Pr4(SeO3)2(SeO4)F6 (C2/c): calculated and measured properties

Volume
- calculated, r2SCAN meta-GGA: 14.37 Å³/atom
- expt.: 14.25 Å³/atom (diffraction)